Calculated properties

Ga2Al2PN3 [Pmm2, No. 25] / GGA-PBE / ρ_calc 4.193 g/cc / mean NN distance 1.990 Å / a-axis length 3.329 Å / b 6.823 Å / unit-cell edge length c 4.645 Å
hafnium tin platinum selenide Hf2Sn2PtSe10 [P3m1, No. 156] / rev-vdW-DF2 / a-axis length 3.787 Å / unit-cell edge length c 29.99 Å / ρ_calc 7.040 g/cc / mean NN distance 2.670 Å
Ti2PtNiSi4 [Pm], -0.8% biaxial strain in the (001) plane / MACE-MPA-0 (machine-learned potential) / volume 14.6 Å3/atom
Al2SeS [P-6m2], -3.6% biaxial strain in the (0001) plane / PET-OMAD-S+D3(BJ) (machine-learned potential) / volume 20.6 Å3/atom
Zr3Ag3Au2 [Pmm2] / r2SCAN+D3(BJ) (remark: doubtful: it includes the strain energy of another functional's geometry) / E_form -0.15 eV per atom
cadmium mercury zinc telluride Cd2HgZnTe4 [P3m1, No. 156] / GGA-PBE / incompressibility 36 GPa
In4AsN3 [P-43m, No. 215], +2.25% strain along [111], no Poisson relaxation / GGA-PBE / ΔE vs. the undeformed cell 4.130 meV atom⁻¹ / σ (uniaxial, tension positive) 3.438 GPa
ordered SnS0.25Se0.75 [Pm, No. 6], pressurized to 2 GPa / rev-vdW-DF2 / a-axis length 4.313 Å / b 4.124 Å / unit-cell edge length c 11.34 Å / ρ_calc 6.123 g/cc / mean NN distance 2.725 Å
Ag-Cu-Sn-Bi compound Ag2Cu7Sn2Bi [P3m1, No. 156] / GGA-PBE / E_form 0.13 eV per atom
K2MnS2 [Ibam] / r2SCAN meta-GGA (remark: not the ground state) / computed energy band gap 1.92 eV
Ba2ScSbO6 [P4/mmm, No. 123], P4/mmm site ordering, fraction of unlike pairs = 67% / AM05 (remark: doubtful: it includes the strain energy of another functional's geometry) / energy relative to the Fm-3m ordering 36.79 meV atom⁻¹
scandium aluminum nitride ScAl2N3 [P3m1, No. 156] / GGA-PBEsol / min. optical phonon freq. at Γ (imag. as negative) 118.1 cm⁻¹ / ⟨ε_∞⟩ 5.638
cobalt palladium germanide CoPdGe [P4/nmm, No. 129] / MS2 / net spin moment 0.28 μB/atom
barium hafnium lead oxide Ba3HfPb2O9 [Amm2, No. 38] / GGA-PBEsol / volume 15.2 Å3/atom
Ru-Cu-Al compound Ru2CuAl [Pmn21, No. 31], ε_biax = +4.5% in the (001) plane, all other strains zero / GGA-PBEsol / mean NN distance 2.632 Å / distance from copper to the closest atom in its first coordination shell 2.628 Å / distance from copper to the furthest atom in its first coordination sphere 2.819 Å
indium mercury oxide In3Hg5O4 [Cm, No. 8] / GGA-PBEsol / E_form -0.27 eV per atom
Ca-Eu-Al compound CaEuAl8 [Cmmm, No. 65] / r2SCAN meta-GGA / computed energy band gap 0.00 eV
Mg4GeSiO8 [P3m1, No. 156] / revPBE / harmonic average of the effective mass of holes over crystal directions 3.663 m_0
silicon diselenide (SiSe2) [Ibam, No. 72] / PBE+D3(BJ) / min. optical phonon freq. at Γ (imag. as negative) 56.38 cm⁻¹ / ⟨ε_∞⟩ 5.617 / n_∞ (orientational average) 2.370
Y4Ni13C4 [Cmmm] / GGA-PBE / E_form -0.34 eV per atom
Pb2TiSnO6 [Pmm2], +1.5% biaxial strain in the (100) plane / revPBE / computed energy band gap 1.66 eV
titanium iron germanide TiFe6Ge6 [P6/mmm, No. 191] / GGA-PBE / net spin moment 0.86 μB/atom
B2 YZn [Pm-3m, No. 221] / GGA-PBEsol / D(E) averaged from about 0.2 eV below to about 0.2 eV above E_F 1.140 states/eV per atom / Fermi-surface average of v_F 2.916 10⁵ m/s / Voigt–Reuss–Hill shear modulus 35.16 GPa / aggregate Young's modulus Y (VRH) 89.80 GPa / elastic modulus C11 97.28 GPa / elastic modulus C12 52.10 GPa [experimental value: C11 = 99.7 GPa (single crystal, single-crystal measurement), C12 = 46.5 GPa (single crystal, single-crystal measurement)]
cesium lead tin bromide Cs2PbSnBr6 [P4/mmm, No. 123], biaxially strained by -1.2% in the (110) plane / GGA-PBE / ΔE vs. the undeformed cell 1.227 meV atom⁻¹ / mean biaxial stress (tension positive) -0.390 GPa
molybdenum vanadium sulfide MoVS4 [P-6m2, No. 187], biaxially strained by +1% in the (0001) plane / PBE+D3(BJ) / volume 17.1 Å3/atom
LaNbO4 [I41/a], +1% biaxial strain in the (001) plane / PET-OMAD-S (machine-learned potential) / ΔE vs. the undeformed cell 1.723 meV atom⁻¹ / mean biaxial stress (tension positive) 1.874 GPa
Ta4Se5S3 [Cm] / rev-vdW-DF2 / E_form -0.96 eV per atom
yttrium scandium indium nitride YSc2InN4 [Cmme, No. 67] / GGA-PBEsol / ρ_calc 5.905 g/cc / mean NN distance 2.255 Å / a-axis length 6.498 Å / b 9.287 Å / unit-cell edge length c 6.517 Å
ordered W0.5Mo0.5Se2, freestanding sheet / WC / computed energy band gap 1.47 eV
ordered GaTe0.5Se0.5 [R-3m, No. 166] / GGA-PBEsol / D(E) averaged from about 0.2 eV below to about 0.2 eV above E_F 0.400 states/eV per atom
Ti5SnN6 [C2/m], +4.5% biaxial strain in the (001) plane, other dimensions held / r2SCAN meta-GGA / computed energy band gap 0.00 eV
Ga3AlP3As [R3m, No. 160] / MACE-MPA-0 (machine-learned potential) / volume 21.5 Å3/atom